DFT results

Within rev-vdW-DF2, Pd1 S2 Si1 Te1 (C2/m) is found to have a calculated E_g (direct) of 1.133 eV.
Within EV93, CdHg3MgSe5 (Imm2) is found to have an onset of the high-absorption region (α ≥ 10/μm) of 2.000 eV, a 589 nm reflectivity of 27.61 %, a refractive index n (λ = 589 nm) of 3.097, a k at 589 nm of 0.573, a refractive index n (λ = 193 nm) of 2.057 and a k at 193 nm of 1.505.
C₁₀H₁₀F₆IN₂P (C2/m) (under biaxial strain of -1% in the (100) plane) was studied in r²SCAN+D4, where its volume per atom equals 12 Å3/atom. Measurements on unstrained C10H10F6IN2P (C2/m) find a volume of 12.15 Å³/atom (100 K, diffraction).
Within PBEsol, MnGeO3 (C2/c) (no spin) is found to have a volume per atom of 11 Å3/atom. In the lab, MnGeO3 (Pbca) shows a volume of 12.07 Å³/atom (diffraction).